Task: estimate the PBE+D3(BJ) result for Cl substituting for S in Sb2SSeTe (space group R3m) (under -1.5% of biaxial strain in the (0001) plane, 1 in 7).
Answer: computed widest band gap in the vicinity of the Fermi level 0.358 eV and computed ε(lowest unoccupied) − ε(highest occupied) 0.000 eV

Task: estimate the PBEsol result for Br substituting for S (3-fold site) in a sheet of Bi2S3 (1 in 18).
Answer: computed widest band gap in the vicinity of the Fermi level 1.369 eV and computed ε(lowest unoccupied) − ε(highest occupied) 0.000 eV

Q: What does PBE give for zincblende aluminum arsenide (space group F-43m, #216)?
A: The computed widest band gap in the vicinity of the Fermi level is 1.449 eV and the computed ε(lowest unoccupied) − ε(highest occupied) is 1.449 eV.
Experimentally, it has a band gap of 2.2 eV (zinc blende, 300 K).

Q: What does HSE06 give for zincblende boron phosphide (space group F-43m, #216)?
A: The computed widest band gap in the vicinity of the Fermi level is 2.044 eV and the computed ε(lowest unoccupied) − ε(highest occupied) is 2.044 eV.
As measured, it has a band gap of 2.1 eV.